## Ga2TeS4 (I4/m), N on S's site
DFT-HSE06 results
remark: further charges may be stable
(−1/0) defect level above the top of the valence band: 0.55 eV
(−1/0) defect level below the bottom of the conduction band: 2.04 eV

## Bi2B8O15 (bismuth octaborate) (P-1, #2)
DFT-r2SCAN results
volume: 12.0 Å3/atom
measured: volume = 12.05 Å³/atom (293 K, diffraction)

## NiSi (Pmmn), (010) surface, ending in half a plane of NiSi over NiSi
DFT-r2SCAN results
isotropic part of the surface stress tensor (positive for tension): 0.7 N/m

## Cr2GeS4 (Fd-3m, #227), (110) surface, terminated by half a plane of Cr over S
DFT-r2SCAN results
E_vac − E_F: 5.00 eV

## In2Zn4Ca3 (C2/m, #12), (010) surface, terminated by In2Zn4Ca3 over In2Zn4Ca3
DFT-r2SCAN results
isotropic part of the surface stress tensor (positive for tension): 0.9 N/m

## NiGdP (P6_3/mmc, #194), (0001) surface, terminated by half a plane of Gd over NiP, pattern: 1 of 2 that end so
DFT-r2SCAN results
local magnetic moment of the topmost Gd atoms: 7.11 μ_B

## ZrO2 (zirconium dioxide), migration of the tin interstitial, monoclinic, charge state 0
RPA+ on r2SCAN's orbitals results
remark: this method missed its lab check
migration energy along the [1 0 1] direction: 2.23 eV

## NbTe2 (niobium ditelluride) (P6_3/mmc, #194), layer: kind 1 of 2
r2SCAN+rVV10 results
layer height h from lowest to highest nucleus: 3.65 Å
relaxation strain of the exfoliated layer: -0.5 %
repeat distance per layer in the bulk: 6.89 Å
closest atomic contact between neighboring layers: 3.90 Å

## NiLaP (P6_3/mmc, #194), neutral vacant lanthanum site, site 2b at 0 0 0.25, La-rich
DFT-r2SCAN results
energy of formation with atoms fixed at their unrelaxed positions: 4.34 eV
total moment difference (final − initial): 0.0 μ_B

## BaLa2O4 (Pnma), neutral O vacancy, site 4c at 0.37 0.25 0.52, O-rich
DFT-r2SCAN results
energy of formation with atoms fixed at their unrelaxed positions: 6.89 eV
total moment difference (final − initial): 0.0 μ_B

## MgAs4 (P4_12_12, #92), sulfur replacing arsenic, site 8b at 0.02 0.9 0.13
r2SCAN with HSE06 band edges results
no. of unpaired e⁻ (charge +1): 0.00
no. of unpaired e⁻ (charge 0): 1
no. of unpaired e⁻ (charge -1): 0.00

## AgLaBaSe2S (Cmcm, #63), (011) surface, terminated by Ag over Se
r2SCAN+rVV10 results
vertical relaxation of surface silver (negative towards the centre of the slab): -0.23 Å

## HfO2 (hafnia) (Pca2_1, #29), oxygen self-interstitial
PBE0 results
(−2/0) defect level above the top of the valence band: 2.75 eV

## In3AgRh2Y3 (P-62m, #189), (11-20) surface, terminated by 2 Y over In
DFT-r2SCAN results
E_vac − E_F: 3.31 eV

## Al10Ru2Ca (Cmcm, #63), (001) surface, terminated by Al over Al and Ru2Al2
DFT-r2SCAN results
E_vac − E_F: 4.37 eV

## Ba2Ge2Te5 (Pna2_1, #33), antimony replacing tellurium, site 4a at 0.06 0.68 0.95
DFT-HSE06 results
(−1/0) defect level above the top of the valence band: 0.51 eV
(−1/0) defect level below the bottom of the conduction band: 0.83 eV

## PtCo3Te8 (C2/m, #12)
r2SCAN+rVV10 results
layer height h from lowest to highest nucleus: 2.95 Å
repeat distance per layer in the bulk: 5.44 Å
closest atomic contact between neighboring layers: 3.45 Å

## AuNaS4O14 (P2_1/c, #14), (001) surface, terminated by O over O, S, O, O and O
DFT-r2SCAN results
surface formation energy: 0.17 J m⁻²

## Ti6CO3N2 (C2/m, #12), (001) surface, terminated by Ti over O, Ti and C and, on the other side, terminated by N over Ti, O, Ti and N
DFT-r2SCAN results
mean specific surface energy: 2.37 J m⁻²
directionally averaged mean tensile surface stress f: 2.5 N/m

## Mg2P2Se6 (R-3, #148), fluorine replacing selenium
r2SCAN+rVV10 with HSE06 band edges results
no. of unpaired e⁻ (charge +1): 0.00
no. of unpaired e⁻ (charge 0): 1
no. of unpaired e⁻ (charge -1): 0.00

## K2Cd(SeO3)2 (R-3m), interstitial H
DD-RSH-CAM results
(−1/+1) defect level above the top of the valence band: 4.79 eV
(−1/+1) defect level below the bottom of the conduction band: 2.77 eV

## alpha-Al2O3 (R-3c), C on Al's site next to Ti on Al's site
DFT-HSE06 results
remark: C_Al–Ti_Al(-1) has rearranged away from the named sites; C_Al–Ti_Al(-3) has rearranged away from the named sites
(−3/−1) defect level above the top of the valence band: 5.98 eV
(−3/−1) defect level below the bottom of the conduction band: 2.12 eV

## AlPt3 (Pm-3m, #221), (100) surface, terminated by 2 Pt over PtAl and, on the other side, terminated by PtAl over 2 Pt
DFT-r2SCAN results
mean specific surface energy: 2.08 J m⁻²
directionally averaged mean tensile surface stress f: 1.8 N/m

## SnAl4O7 (Pmn2_1, #31), tin self-interstitial
r2SCAN with HSE06 band edges results
remark: further charges may be stable
no. of unpaired e⁻ (charge +4): 0.00
no. of unpaired e⁻ (charge +3): 1
no. of unpaired e⁻ (charge +2): 0.00
no. of unpaired e⁻ (charge +1): 1
no. of unpaired e⁻ (charge 0): 0.00